Relaxed structures from a DFT study of Zn on Ta's site in SrBi2Ta2O9 (Cmc21)

They can include metastable forms and reference structures, such as a clean host or a free molecule. Learned potentials proposed many of the starting structures, and made any amorphous part.

A periodic cell (Bi16O72Sr8Ta15Zn, charge +1, net moment 2 μB), relaxed in HSE06 with forces of up to 0.16 eV/Å left:
112
Lattice="0 0 -11.1166 0 11.1055 -5.5583 12.5713 -2.7764 0" pbc="T T T"
O 1.671 8.345 -15.461
O 10.607 8.41 -15.476
O 6.285 8.46 -15.12
O 8.646 4.574 -14.162
O 3.937 7.254 -14.171
O 12.524 3.971 -14.102
Ta 2.09 6.936 -14.091
Ta 10.502 4.175 -14.012
Sr 0.005 9.677 -14.03
Bi 5.033 4.055 -13.483
Bi 7.547 6.773 -13.481
Bi 5.045 9.512 -13.43
O 10.455 2.72 -12.755
O 1.716 2.78 -12.688
O 2.006 5.569 -12.737
O 1.724 8.348 -12.692
O 10.364 8.269 -12.731
O 10.862 5.528 -12.645
O 6.264 2.645 -12.377
O 6.338 5.426 -12.344
O 6.279 8.179 -12.317
O 3.956 3.9 -11.467
O 0.091 10.041 -11.462
O 8.638 1.023 -11.367
Sr 0.046 1.435 -11.261
O 12.55 1.622 -11.322
Ta 2.113 4.2 -11.256
Sr 0.004 6.884 -11.266
O 3.912 9.29 -11.336
Ta 10.479 1.374 -11.234
O 8.661 6.543 -11.247
Ta 10.474 6.932 -11.236
Ta 2.052 9.591 -11.145
Bi 5.125 1.546 -10.916
Bi 7.481 -1.178 -10.732
Bi 7.553 4.364 -10.661
Bi 5.019 7.132 -10.679
O 1.747 2.906 -9.95
O 10.481 2.867 -9.984
O 2.115 5.661 -9.964
O 10.543 8.389 -9.954
O 2.054 0.002 -9.905
O 10.826 0.036 -9.857
O 10.985 5.617 -9.884
O 1.618 8.342 -9.841
O 6.254 0.172 -9.608
O 6.188 2.911 -9.583
O 6.263 8.458 -9.564
O 6.28 5.651 -9.504
O 8.534 -1.043 -8.588
Zn 1.98 1.555 -8.641
O 8.68 4.592 -8.614
O 3.92 7.375 -8.572
O 12.485 -1.638 -8.49
Sr 0.017 4.158 -8.478
Ta 10.515 4.184 -8.479
O 0.012 6.665 -8.505
Ta 10.342 -1.372 -8.446
Ta 2.077 6.933 -8.402
Sr 0.003 9.769 -8.398
Bi 7.513 1.236 -7.914
Bi 5.129 4.14 -7.942
Bi 7.594 6.829 -7.893
Bi 4.978 9.499 -7.939
O 3.493 0.564 -7.399
O 10.451 2.716 -7.217
O 10.476 8.287 -7.18
O 10.902 -0.08 -7.121
O 2.321 0.045 -7.11
O 1.64 2.772 -7.084
O 2.135 5.507 -7.148
O 10.88 5.524 -7.093
O 1.685 8.301 -7.106
O 6.214 2.64 -6.855
O 6.317 -0.146 -6.8
O 6.337 5.464 -6.803
O 6.289 8.261 -6.793
O 8.658 0.991 -5.859
O 12.522 1.642 -5.766
O 8.664 6.636 -5.804
O 3.934 9.346 -5.805
O 0 9.973 -5.794
Ta 10.503 1.405 -5.693
O 3.942 3.794 -5.737
Ta 2.095 4.062 -5.744
Sr 0.017 6.924 -5.682
Ta 10.529 6.94 -5.692
Sr 0.003 1.401 -5.632
Ta 2.095 9.763 -5.642
Bi 7.542 -1.19 -5.146
Bi 5.042 1.637 -5.108
Bi 7.616 4.382 -5.067
Bi 5.029 7.155 -5.124
O 2.097 0.028 -4.389
O 10.423 2.849 -4.418
O 2.018 5.583 -4.385
O 10.862 0.048 -4.324
O 1.676 2.792 -4.322
O 10.872 5.607 -4.325
O 6.328 0.138 -4.001
O 6.342 2.923 -4.004
O 6.344 5.727 -4.004
O 8.645 -1.003 -2.992
O 0.008 1.175 -2.954
O 3.939 1.795 -3.015
Ta 10.495 -1.354 -2.902
Ta 2.1 1.42 -2.904
Sr 0.025 4.19 -2.908
Bi 7.575 1.196 -2.416
O 2.106 -0.026 -1.604
O 10.881 -0.03 -1.535
O 6.231 -0.02 -1.209

A periodic cell (Bi16O72Sr8Ta15Zn, charge +1, net moment 2 μB), relaxed in DD-RSH-CAM with forces of up to 0.15 eV/Å left:
112
Lattice="0 0 -11.1166 0 11.1055 -5.5583 12.5713 -2.7764 0" pbc="T T T"
O 1.663 8.345 -15.474
O 10.632 8.394 -15.472
O 6.243 8.501 -15.123
O 8.669 4.564 -14.166
O 3.91 7.254 -14.184
O 12.526 3.985 -14.12
Ta 2.067 6.935 -14.098
Ta 10.52 4.173 -14.019
Sr 0.004 9.677 -14.039
Bi 5.036 4.055 -13.424
Bi 7.556 6.761 -13.406
Bi 5.038 9.496 -13.369
O 10.497 2.746 -12.741
O 10.876 5.538 -12.671
O 1.979 5.576 -12.744
O 1.711 8.347 -12.698
O 10.416 8.29 -12.732
O 6.233 2.606 -12.375
O 6.364 5.39 -12.34
O 6.248 8.14 -12.312
O 3.931 3.909 -11.48
O 0.083 10.029 -11.469
O 8.672 1.026 -11.403
O 3.888 9.306 -11.351
Sr 0.047 1.428 -11.289
O 12.553 1.612 -11.341
Sr 12.57 4.102 -11.276
Ta 2.093 4.202 -11.268
O 8.691 6.562 -11.296
Ta 10.503 1.372 -11.243
Ta 10.504 6.935 -11.249
Ta 2.038 9.584 -11.15
Bi 5.16 1.558 -10.868
Bi 7.474 -1.19 -10.682
Bi 7.56 4.37 -10.597
Bi 5.026 7.128 -10.61
O 10.511 2.835 -9.968
O 1.731 2.902 -9.978
O 2.081 5.647 -9.964
O 1.986 -0.005 -9.925
O 10.844 0.016 -9.887
O 10.979 5.605 -9.909
O 1.611 8.331 -9.858
O 10.567 8.371 -9.949
O 6.308 0.207 -9.617
O 6.181 2.951 -9.588
O 6.231 8.498 -9.561
O 6.317 5.695 -9.506
Zn 1.98 1.565 -8.658
O 8.556 -1.057 -8.601
O 8.702 4.58 -8.629
O 3.896 7.37 -8.581
O 12.509 -1.609 -8.476
Ta 10.356 -1.376 -8.463
Sr 0.021 4.165 -8.491
Ta 10.533 4.184 -8.481
O 0.006 6.68 -8.523
Ta 2.058 6.935 -8.411
Sr 12.569 6.996 -8.414
Bi 7.523 1.219 -7.852
Bi 5.131 4.121 -7.864
Bi 4.962 9.492 -7.868
Bi 7.59 6.826 -7.836
O 3.416 0.562 -7.42
O 10.915 -0.073 -7.155
O 10.486 2.738 -7.202
O 10.512 8.312 -7.174
O 2.273 0.038 -7.112
O 1.636 2.799 -7.095
O 2.088 5.525 -7.15
O 10.879 5.537 -7.117
O 1.671 8.303 -7.127
O 6.192 2.602 -6.851
O 6.341 -0.183 -6.795
O 6.366 5.435 -6.797
O 6.259 8.23 -6.787
O 8.684 0.999 -5.88
O 12.524 1.632 -5.768
O 3.928 3.828 -5.787
Ta 2.082 4.068 -5.756
O 8.684 6.654 -5.827
O 12.566 7.176 -5.819
O 3.898 9.357 -5.83
Sr 0.01 1.399 -5.65
Ta 10.523 1.401 -5.7
Sr 0.015 6.922 -5.694
Ta 10.541 6.944 -5.697
Ta 2.062 9.762 -5.654
Bi 7.534 -1.193 -5.086
Bi 5.03 7.146 -5.061
Bi 5.048 1.633 -5.045
Bi 7.612 4.384 -5.007
O 2.056 0.01 -4.386
O 10.871 0.032 -4.352
O 10.453 2.823 -4.405
O 1.994 5.584 -4.384
O 1.687 2.788 -4.343
O 10.874 5.599 -4.348
O 6.36 0.178 -4.003
O 6.309 2.96 -4.004
O 6.373 5.761 -3.993
O 8.667 -0.997 -3.009
O 0.006 1.192 -2.975
O 3.918 1.77 -3.036
Ta 10.515 -1.353 -2.912
Ta 2.084 1.417 -2.915
Sr 0.03 4.191 -2.929
Bi 7.587 1.171 -2.355
O 2.066 -0.015 -1.61
O 10.893 -0.016 -1.566
O 1.711 2.783 -1.594
O 6.251 -0.048 -1.197
